{"compound": "scandium palladium copper germanide (ScPdCuGe₂)", "space_group": "I-4m2, tetragonal", "method": "r2SCAN+D3(BJ)-ATM", "average DOS within approximately ±0.2 eV of the Fermi level [states/eV per atom]": 0.334}
{"compound": "Lu₂YF₃Br₆", "space_group": "C2/m, monoclinic", "system": "uniaxially strained by +1% along [001], zero transverse strain", "method": "rVV10", "remark": "without LO-TO splitting", "highest phonon wavenumber at q = 0 (without LO–TO splitting) [cm^-1]": 501}
{"compound": "calcium magnesium selenide (CaMg₅Se₆)", "space_group": "Cm, monoclinic", "method": "rMS-RPBEl", "computed bandgap energy [eV]": 3.34}
{"compound": "intermetallic ZrAgAl₂", "space_group": "P4/mmm, tetragonal", "method": "PET-OMAD-S (machine-learned potential)", "elastic tensor component C44 [GPa]": 71.58, "ν_H": 0.283, "longitudinal wave velocity of the polycrystalline aggregate [km s⁻¹]": 5.388, "polycrystalline transverse sound velocity [km s⁻¹]": 2.963, "Debye temperature from elastic wave velocities [K]": 379.8}
{"compound": "intermetallic Ir₄Ni", "space_group": "Immm, orthorhombic", "method": "DFT-PBEsol", "Debye temperature from elastic wave velocities [K]": 428.6}
{"compound": "sodium yttrium indium oxide (Na₂YInO₄)", "space_group": "P2/m, monoclinic", "method": "SevenNet-l3i5 (machine-learned potential)", "Hill shear modulus [GPa]": 48.35, "E_Hill [GPa]": 121.8, "ν_H": 0.259, "longitudinal wave velocity of the polycrystalline aggregate [km s⁻¹]": 5.569, "polycrystalline transverse sound velocity [km s⁻¹]": 3.176, "Debye temperature from elastic wave velocities [K]": 440.4}
{"compound": "NO2", "space_group": "Im-3", "system": "at 4 GPa", "experiment": "NO2 (Im-3) at ambient pressure: volume 12.94 Å³/atom (100 K, diffraction)", "method": "rVV10", "mean atomic volume [Å3/atom]": 10.9}
{"compound": "intermetallic Tm₂In", "space_group": "P6₃/mmc, hexagonal", "system": "at 3 GPa", "method": "DFT-HSE06", "remark": "doubtful: the cells may be in different spin or electronic states, so their differences needn't come from the stated change", "net spin moment [μ_B/atom]": 1.01}
{"compound": "PbLaO₂Cl", "space_group": "I4mm, tetragonal", "method": "DFT-PBEsol", "mean atomic volume [Å3/atom]": 20.2}
{"compound": "V₆CO₂", "space_group": "P-31m, trigonal", "method": "MACE-MPA-0 (machine-learned potential)", "elastic tensor component C44 [GPa]": 64.10, "ν_H": 0.372, "longitudinal wave velocity of the polycrystalline aggregate [km s⁻¹]": 6.111, "polycrystalline transverse sound velocity [km s⁻¹]": 2.760, "Debye temperature from elastic wave velocities [K]": 391.3}
{"compound": "boron monoselenide", "space_group": "P6₃mc, hexagonal", "method": "optPBE-vdW", "enthalpy of formation [eV per atom]": 0.75}
{"compound": "Pb₃Si₅Ge₈", "space_group": "R3m, rhombohedral", "method": "PET-OMAD-S (machine-learned potential)", "remark": "without LO-TO splitting", "highest phonon wavenumber at q = 0 (without LO–TO splitting) [cm^-1]": 368}
{"compound": "SrGa2P2", "space_group": "P63/mmc", "method": "DFT-r2SCAN", "B_0 [GPa]": 68}
{"compound": "CoLi₂Ba₂O₂Se₂", "space_group": "I4/mmm, tetragonal", "method": "PET-OMat-S (machine-learned potential)", "remark": "doubtful: it relaxed to a cell whose proportions differ from the given one's by over 8%", "mean atomic volume [Å3/atom]": 19.7}
{"compound": "TiZnAgCuS₄", "space_group": "I-4, tetragonal", "method": "DFT-PBEsol", "remark": "without LO-TO splitting", "highest phonon wavenumber at q = 0 (without LO–TO splitting) [cm^-1]": 405}
{"compound": "titanium tantalum vanadium nitride (TiTa₂V₃N₆)", "space_group": "P3m1, trigonal", "system": "in the TiTa₂Nb₃N₆ lattice", "method": "DFT-r2SCAN", "average distance from each atom to its closest neighbor [angstrom]": 2.198, "mean bond length between the V site and its 6 nearest neighbours [angstrom]": 2.179}
{"compound": "scandium gallium aluminum nitride (ScGa₂AlN₄)", "space_group": "I-4, tetragonal", "method": "DFT-PBEsol", "m_h* (harmonic average over directions) [mₑ]": 2.632, "Hill shear modulus [GPa]": 73.99, "E_Hill [GPa]": 194.9, "elastic tensor component C11 [GPa]": 235.7, "elastic tensor component C12 [GPa]": 145.5}
{"compound": "Sc2SiGe", "space_group": "Amm2", "system": "+2.25% shear strain between [010] and [001]", "method": "DFT-HSE06", "computed bandgap energy [eV]": 0.00}
{"compound": "Sn₂PbS₂Se", "space_group": "Cmc2₁, orthorhombic", "method": "rSCAN", "remark": "doubtful: it includes the strain energy of another functional's geometry", "enthalpy of formation [eV per atom]": -0.51}
{"compound": "intermetallic PdAgSn₄", "space_group": "P4/mmm, tetragonal", "method": "HISS+SOC", "computed bandgap energy [eV]": 0.00}
{"compound": "In3GaAsSb3", "space_group": "R3m", "method": "MACE-MPA-0 (machine-learned potential)", "enthalpy of formation [eV per atom]": -0.14}
{"compound": "Al2Ga2SnSb2Te", "space_group": "C2", "method": "DFT-r2SCAN", "enthalpy of formation [eV per atom]": -0.21}
{"compound": "calcium cadmium aluminum selenide (CaCd₂Al₂Se₆)", "space_group": "P1, triclinic", "method": "DFT-r2SCAN", "remark": "without LO-TO splitting", "highest phonon wavenumber at q = 0 (without LO–TO splitting) [cm^-1]": 384}
{"compound": "lithium silver titanium selenide (LiAg₃TiSe₄)", "space_group": "P-43m, cubic", "method": "DFT-PBEsol", "B_0 [GPa]": 35}
{"compound": "zinc-blende gallium arsenide", "space_group": "F-43m, cubic", "system": "[111] axis strained uniaxially by +1.2%", "experiment": "unstrained GaAs (F-43m): highest zone-centre phonon 269.1 cm⁻¹ (polycrystal, 295 K, micro-Raman)", "method": "GFN1-xTB (tight binding)", "remark": "without LO-TO splitting", "highest phonon wavenumber at q = 0 (without LO–TO splitting) [cm^-1]": 212}
{"compound": "intermetallic Ni₆SnPb", "space_group": "Cmmm, orthorhombic", "method": "DFT-r2SCAN", "mean atomic volume [Å3/atom]": 12.9}
{"compound": "ScInN2", "space_group": "R-3m", "system": "-0.75% biaxial strain in the (0001) plane", "method": "DFT-PBEsol", "computed minimum vertical band gap [eV]": 1.426}
{"compound": "ZrTiNi2Cu2In2", "space_group": "P-4m2", "system": "on the lattice of ZrTiPd2Cu2In2", "method": "DFT-PBEsol", "remark": "without LO-TO splitting", "highest phonon wavenumber at q = 0 (without LO–TO splitting) [cm^-1]": 199}
{"compound": "Al₄FeMn₃Y₂C₂", "space_group": "Fmmm, orthorhombic", "method": "PET-OMat-S (machine-learned potential)", "Hill shear modulus [GPa]": 98.09, "E_Hill [GPa]": 238.2, "Γ-point frequency of the computational cell's topmost phonon branch [cm^-1]": 642.8, "energy relative to the composition-weighted average of YMn₂Al₂C and YFe₂Al₂C in their P4/mmm forms [meV atom⁻¹]": 1.560, "ν_H": 0.214, "longitudinal wave velocity of the polycrystalline aggregate [km s⁻¹]": 7.202}
{"compound": "tungsten diphosphide", "space_group": "Cmc2₁, orthorhombic", "system": "-2% (100) biaxial strain", "method": "WC", "average DOS within approximately ±0.2 eV of the Fermi level [states/eV per atom]": 0.194}
{"compound": "intermetallic MgPd₂Zn", "space_group": "P4/mmm, tetragonal", "method": "SevenNet-0 (machine-learned potential)", "remark": "doubtful: it relaxed to a cell whose proportions differ from the given one's by over 8%", "minimum optical phonon frequency ω_min at the Γ point (imaginary modes negative) [cm^-1]": 90.65}
{"compound": "molybdenum zirconium tantalum silicide (MoZrTa₂Si₂)", "space_group": "Fmm2, orthorhombic", "method": "DFT-PBEsol", "mean atomic volume [Å3/atom]": 16.1}